Calculated properties

* ZrSb2 [Fddd]: PBE E_form -0.4 eV per atom
* TaWCo6 [P-6m2], -1.2% uniaxial strain along [11-20]: PBEsol length of lattice vector c 4.087 Å, calculated density 13.16 g/cm3, average nearest-neighbor distance 2.443 Å, shortest Co–neighbor distance in the first coordination shell 2.392 Å, maximum first-shell Co–neighbour separation r_max 2.673 Å, average transverse strain 0.324 %
* Hf₃O₈Zr [Pm, #6], in the unit cell of ZrTi₃O₈: PBE average nearest-neighbor distance 1.970 Å, average distance from the Hf site to its 5 nearest neighbors 2.017 Å
* In4AsPSb2 [Pm], -2% uniaxial strain along [100]: PBE unit-cell parameter a 6.201 Å, b 4.522 Å, length of lattice vector c 9.079 Å, calculated density 5.275 g/cm3, average nearest-neighbor distance 2.676 Å, shortest In–neighbor distance in the first coordination shell 2.588 Å
* Ag₅AsInO₆ [P312, #149]: PBEsol V/N 13 Å³/atom
* GeSi₇ [Cm, #8], 0.5 GPa: Tersoff (force field) V/N 20 Å³/atom
* CdH₂O₄Si [Pm, #6]: PBEsol calculated band gap 2.2 eV
* CaO₃Ti [R3m, #160]: MACE-MPA-0 (machine-learned potential) V/N 12 Å³/atom [experiment: CaO3Ti (Pnma): volume 11.17 Å³/atom (diffraction)]